First-principles data

Task: estimate the r2SCAN result for RhCu intermetallic (Pm-3m, No. 221).
Answer: density of states within about 0.2 eV of the Fermi level 0.770 states/eV per atom, mean Fermi velocity 4.437 10⁵ m/s, spin polarisation near the Fermi level -63.20 % and largest spin moment on one atom 0.982 μB

Task: estimate the r2SCAN result for aluminum manganese nickel carbide (AlMnNi$_{2}$C) (P4/mmm, No. 123).
Answer: net moment 0.51 μB/atom

Task: estimate the HSE06 result for nickel manganese antimonide (Ni$_{5}$Mn$_{2}$Sb) (I4/mmm, No. 139) (remark: doubtful).
Answer: energy of formation -0.20 eV/atom

Task: estimate the vdW-DF3-opt1 result for Ga$_{3}$In$_{2}$As$_{3}$Sb$_{2}$ (R3m, No. 160).
Answer: calculated band gap 0.00 eV

Task: estimate the MACE-MPA-0 (machine-learned potential) result for copper tin zinc oxide (CuSnZn$_{2}$O$_{4}$) (Pmm2, No. 25).
Answer: volume 14.6 Å³/atom

Task: estimate the r²SCAN-L result for BiSb$_{3}$S$_{3}$ (R-3m, No. 166).
Answer: density of states within about 0.4 eV of the Fermi level 0.090 states/eV per atom

Task: estimate the HSE06 result for RaAg2SiS4 (I222) (+3.6% shear strain between [010] and [001]).
Answer: mean electron mass 0.25 m_e

Task: estimate the PBEsol result for Pb$_{2}$MgSeTe$_{2}$ (Immm, No. 71).
Answer: volume 29.5 Å³/atom

Q: What does PBEsol give for SrCaAg2AsP (P-3m1) (+1.5% biaxial strain in the (0001) plane)?
A: The volume is 22.5 Å³/atom.

Task: estimate the PBEsol+DMFT result for Fe$_{2}$Pt$_{3}$Ni$_{2}$ intermetallic (Cm, No. 8) (-2% biaxial strain in the (010) plane).
Answer: largest lasting moment of a d shell in the paramagnet 2.565 μB and largest instantaneous moment of a d shell 2.786 μB

Q: What does LDA give for defect chalcopyrite Al$_{2}$CdTe$_{4}$?
A: The calculated band gap is 1.72 eV.

Task: estimate the PET-MAD-S 1.6 (machine-learned potential) result for Cu$_{2}$MgGeSe$_{4}$ (I-42m, No. 121).
Answer: shear modulus (Hill average) 22.21 GPa, Young's modulus (Hill average) 59.23 GPa, elastic constant C11 77.18 GPa, elastic constant C12 52.60 GPa, elastic constant C13 49.70 GPa and elastic constant C33 75.13 GPa

Task: estimate the r2SCAN result for strontium bismuth oxide (SrBi$_{2}$O$_{6}$) (P-31m, No. 162) (at 7.5 GPa).
Answer: lattice constant a 5.528 Å, lattice constant c 5.033 Å, density 7.499 g/cm³ and mean distance to the nearest neighbour 2.136 Å
In experiments on SrBi2O6 (P-31m) at ambient pressure, a = 5.541, c = 5.34 Å (diffraction).

Task: estimate the mBEEF result for an isolated sheet of Nb$_{2}$S$_{3}$Te (+0.8% uniaxial strain along a shortest lattice vector).
Answer: density of states within about 0.2 eV of the Fermi level 0.708 states/eV per atom, energy relative to the unstrained cell 0.323 meV/atom and uniaxial stress, positive in tension 0.616 N/m

Q: What does rev-vdW-DF2 give for Ge$_{2}$SeTe (Pmn2$_{1}$, No. 31)?
A: The calculated smallest direct gap is 0.481 eV.

Q: What does r2SCAN give for Hf$_{6}$NO (P-3, No. 147)?
A: The volume is 17.2 Å³/atom.

Task: estimate the WC result for KBa2O6I (Fm-3m).
Answer: Poisson's ratio (Hill average) 0.318, longitudinal speed of sound in a polycrystal 4.764 km/s, transverse speed of sound in a polycrystal 2.464 km/s and elastic Debye temperature 324.7 K

Q: What does r2SCAN give for nickel platinum germanide (NiPtGe$_{2}$) (P2$_{1}$/m, No. 11)?
A: The mean distance from the Pt site to its 6 nearest neighbours is 2.571 Å.

Q: What does PBEsol give for Mo$_{4}$V intermetallic (I4/m, No. 87)?
A: The density of states within about 0.2 eV of the Fermi level is 0.520 states/eV per atom.

Q: What does AM05 give for NbPt$_{7}$ intermetallic (Fm-3m, No. 225)?
A: The density of states within about 0.2 eV of the Fermi level is 0.995 states/eV per atom.

Q: What does MACE-MPA-0 (machine-learned potential) give for Zr$_{2}$TaMn$_{3}$ intermetallic (P4/mmm, No. 123)?
A: The shear modulus (Hill average) is 75.44 GPa, the Young's modulus (Hill average) is 194.9 GPa, the elastic constant C11 is 297.7 GPa, the elastic constant C12 is 92.04 GPa, the elastic constant C13 is 90.42 GPa and the elastic constant C33 is 263.7 GPa.

Task: estimate the HSE12s result for manganese iridium oxide (MnIr$_{3}$O$_{8}$) (R-3m, No. 166) (remark: doubtful).
Answer: largest spin moment on one atom 3.642 μB

Q: What does MACE-MPA-0 (machine-learned potential) give for sodium cadmium lead antimonide (NaCdPbSb) (F-43m, No. 216)?
A: The energy of formation is -0.09 eV/atom.

Task: estimate the PBEsol result for NbMoCo$_{6}$ intermetallic (P-6m2, No. 187).
Answer: density of states within about 0.2 eV of the Fermi level 0.987 states/eV per atom